formula, space group, method, remark, result
orthorhombic Ti10Si3B17, "Imma, #74", r2SCAN, -, calculated band gap 0.0 eV
triclinic Lu8Si4O21, "P1, #1", r2SCAN, -, net moment 0.0 μB per atom
hexagonal NbHfC2, "P6_3/mmc, #194", r2SCAN, -, net moment 0.0 μB per atom
orthorhombic Fe2YO5, "Cmc2_1, #36", r2SCAN+U, -, volume 13 Å³ per atom
rhombohedral Y4O4TeF2, "R-3m, #166", r2SCAN, -, density 5.61 g/cm³; energy above competing phases 45 meV/atom; cohesive energy 6.63 eV/atom
orthorhombic Mn2EuAsN, "Cmcm, #63", "the Hubbard-I limit (on PBEsol, with multiplets scaled to measurement)", -, f ion's valence in the Hubbard-I limit 2
triclinic MoWO6(102), "P-1, #2", r2SCAN+U+rVV10, -, surface energy 0.6 J/m²
rhombohedral AuCa2N, "R-3m, #166", r2SCANh, -, net moment 0.0 μB per atom
tetragonal Nb6Si7As5, "P4mm, #99", r2SCAN, -, shear modulus 108 GPa; Young's modulus 265 GPa
orthorhombic Sr4GeTe2, "Pnma, #62", r2SCAN+rVV10, -, shear modulus 18 GPa; Young's modulus 45 GPa
tetragonal TcCuO4, "I4_1/a, #88", HSE06, -, calculated band gap 0.9 eV
orthorhombic HgMg2S3, "Cmc2_1, #36", r2SCAN+rVV10, -, calculated band gap 2.4 eV
Mg4Zn2As3N9, Cmc21, HSE06, -, calculated least direct gap 3.84 eV; calculated band gap with spin-orbit coupling 3.71 eV; density 4.53 g/cm³; energy above competing phases 28 meV/atom
Sm3AlO6, P21/c, r2SCAN+rVV10, 4f moments left out, net moment 0.0 μB per atom
trigonal W3Mg3La4O18, "P-3, #147", HSE06, -, volume 13 Å³ per atom
orthorhombic Be4MgSe2S3, "Cmc2_1, #36", derived from a search for surface states (r2SCAN+rVV10), may differ on a face or cut of like energy, share of the crystal's semilocal gap that the face keeps 96 %